DFT results

r2SCAN predicts that Fe2Ir3 (R-3m) has a calculated band-gap energy of 0.00 eV.
r2SCAN gives Sc4Hf3Zr2C6N2HF (R-3m) a density of 7.31 g/cm³, an energy relative to the most stable decomposition products of 23 meV/atom, an E_coh per atom of 6.97 eV/atom and an electronic DOS g(EF) of 0.14 per eV per atom.
r²SCAN+rVV10 predicts that a neutral vacant tellurium site (Va_Te) in orthorhombic Ir2Te3Se3 (Pmn2_1) has a net magnetic moment of the vacancy supercell relative to the pristine supercell of 0.00 μB.
G0W0 with spin-orbit coupling predicts that SrCa2Cd2S5 (R3m) has a calculated band-gap energy of 3.88 eV.
r2SCAN predicts that rhombohedral RuO3 (R-3c) (remark: the magnetic order is undecided) has a site magnetic moment (max.) of 0.58 μB, a Js of 0.00 T, an abs((N_↑ − N_↓)/(N_↑ + N_↓)) at EF of 0.00 % and an energetic preference for ferromagnetism over the lowest-lying alternative ordering of -1 meV per magnetic atom.
r2SCAN gives triclinic Cu4Mo5O17 (P-1) a formation enthalpy of -1.72 eV/atom.
r2SCAN predicts that the (001) surface plane of monoclinic Si17O6N14 (P2_1) (remark: may be polar) has a surface energy per unit area of 1.54 J/m².
r2SCAN predicts that the (103) surface plane of tetragonal MgCu2Si2 (I4/mmm) has a surface energy per unit area of 1.17 J/m².
r2SCAN predicts that Li2Zn3S4 (P-42m) has a formation enthalpy of -1.09 eV/atom.
r²SCAN+U predicts that rhombohedral LaCoO3 has a calculated direct band gap of 1.73 eV. In experiments on it, the band gap is 0.6 eV (rhombohedral distorted perovskite).
r2SCAN gives lithiotantite (LiTa3O8) a formation enthalpy of -3.04 eV/atom.
r²SCAN+rVV10 gives the (40-1) surface plane of monoclinic Ba2CuP2 (C2/m) a surface energy per unit area of 0.63 J/m².
r2SCAN predicts that rhombohedral Nb2AuC (R-3m) has a density of 10.93 g/cm³, an energy relative to the most stable decomposition products of 8 meV/atom, an E_coh per atom of 6.44 eV/atom and an electronic DOS g(EF) of 0.46 per eV per atom.
r²SCAN+rVV10 predicts that rhombohedral GaAlGe2TeSe (R3m) has a volume per atom of 25.9 Å3/atom.
r2SCAN gives the (02-21) surface plane of rhombohedral Zr37N38 (R-3) a surface energy per unit area of 2.42 J/m².
r2SCAN gives rhombohedral MoBO3 (R-3c) a density of 5.13 g/cm³, an energy relative to the most stable decomposition products of 56 meV/atom and an E_coh per atom of 6.23 eV/atom.
r2SCAN gives the (213) surface of ZrGa2Al (I4/mmm) a work function φ of 3.93 eV.
HSE06 predicts that tetragonal FeTaO4 (I4_1md) has a calculated band-gap energy of 3.53 eV.
r2SCAN gives the (011) surface plane of orthorhombic Ca2ZnAl (Pmc2_1) (remark: on the second side of (011), N next to Ca, H to Al and Ca) a r2SCAN NH3* dissociation barrier of 0.73 eV, an ETS(NH3 dissociation, r²SCAN) of -0.14 eV and a r2SCAN dissociative adsorption energy of NH3 (adjacent fragments) of -1.83 eV.
r2SCAN gives hexagonal Ta3C2 (P6_3mc) a density of 14.76 g/cm³, an energy relative to the most stable decomposition products of 50 meV/atom, an E_coh per atom of 8.48 eV/atom and an electronic DOS g(EF) of 0.36 per eV per atom.
r2SCAN gives cubic PtCd (P2_13) a density of 14.46 g/cm³, an energy relative to the most stable decomposition products of 144 meV/atom, an E_coh per atom of 3.63 eV/atom and an electronic DOS g(EF) of 0.41 per eV per atom.
PBEsol predicts that the (11-20) surface plane of hexagonal U2Co3Be (P6_3/mmc) (NSP calculation) has a work function φ of 3.91 eV.
r2SCAN gives trigonal MgBr2 (P-31m) a G of 20 GPa and a modulus of elasticity of 50 GPa.
r2SCAN gives the (131) surface of W4BeB4 (Cmcm) a surface energy per unit area of 2.37 J/m².